Computed values

formula; space group; system; expt.; functional; remark; result
Ta4AlC3 MAX phase; -; -; -; PBE+D3; the same as without the splitting, since it is a metal in PBE+D3; highest phonon at Γ with LO-TO splitting 691 cm⁻¹
Cs2ZnGe3Se8; P212121; on the r2SCAN+rVV10 structure; band gap = 2.31 eV (orthorhombic); HSE06; -; calculated band gap 2.33 eV
alpha-strontium phosphate; -; -; formation enthalpy = -985.4 kcal/mol, or -3.287 eV/atom (298 K); r2SCAN; -; formation energy -3.17 eV per atom
Fe4O5; Cmcm; -; a = 2.893, b = 9.807, c = 12.583 Å (X-ray powder diffraction, on the paper's own axes); r2SCAN; -; "lattice constant a 2.838 Å; lattice constant b 9.853 Å; lattice constant c 12.561 Å"
Sr2ZnSn2OS6; No. 113; -; -; r2SCAN; -; volume 25.0 Å³ per atom
Ta3N5; Cmcm; -; volume = 12.73 Å³/atom (diffraction); vdW-DF-cx; -; volume 12.8 Å³ per atom
Cs3Sb2I9; P-3m1; -; -; rVV10; -; formation energy -0.91 eV per atom
Ti2Ag; No. 139; -; formation enthalpy = -6.901 kJ/mol, or -0.02384 eV/atom (powder, direct synthesis calorimetry); r²SCAN+rVV10; -; formation energy -0.04 eV per atom
Pr3Ga3Ge2O10S3; No. 190; -; -; HSE06+D3; -; "lattice constant a 10.009 Å; lattice constant c 7.345 Å"
CsHoZnTe3; No. 63; on the r2SCAN+rVV10 structure; band gap = 2.12 eV (orthorhombic, approximate); HISS; 4f levels left out; calculated band gap 2.33 eV
Mn3O4; I41/amd; -; volume = 11.22 Å³/atom (diffraction); LAK; -; volume 11.5 Å³ per atom
TbInO3 (terbium indate); No. 185; -; volume = 14.14 Å³/atom (273 K, diffraction); vdW-DF-cx; -; volume 14.1 Å³ per atom
cubic perovskite barium iridate; -; -; volume = 13.79 Å³/atom (diffraction); r²SCAN0; -; volume 12.8 Å³ per atom
In6S7; P21/m; -; -; HSE06; -; formation energy -0.62 eV per atom
Bi2I4O13; No. 19; -; -; HSE06, corrected for spin-orbit coupling; -; calculated least direct gap 4.14 eV
Bi2MnTe4 (manganese bismuth telluride); No. 166; -; -; B3LYP; it relaxed far from the starting structure; formation energy -0.34 eV per atom
GdRh2Si2; No. 139; -; -; vdW-DF-cx; in its own antiferromagnetic order; net magnetic moment 0.00 μB per atom
α-cesium chloride; No. 221; -; a = 4.11 Å (CsCl type); r²SCAN+D3; -; lattice constant a 4.107 Å
hexagonal vanadium disilicide; -; -; formation enthalpy = -30 kcal/mol (298 K); vdW-DF2; -; formation energy -0.03 eV per atom
YAl2 (yttrium dialuminide); No. 227; -; formation enthalpy = -151 kJ/mol (298 K); RPBE; -; formation energy -0.53 eV per atom
CsIO3 (cesium iodate); No. 160; -; volume = 20.37 Å³/atom (296 K, diffraction); LAK; -; volume 20.8 Å³ per atom
β-brass (CuZn); Pm-3m; on the r2SCAN structure; bulk modulus = 116.2 GPa (from measured elastic constants); RPA; -; bulk modulus 118 GPa
o-lithium borohydride; -; -; -; r²SCAN+rVV10; -; "lattice constant a 6.996 Å; lattice constant b 4.343 Å; lattice constant c 6.560 Å"
cotunnite-type calcium hydride; -; -; volume = 11.98 Å³/atom (diffraction); HSE06; -; volume 11.8 Å³ per atom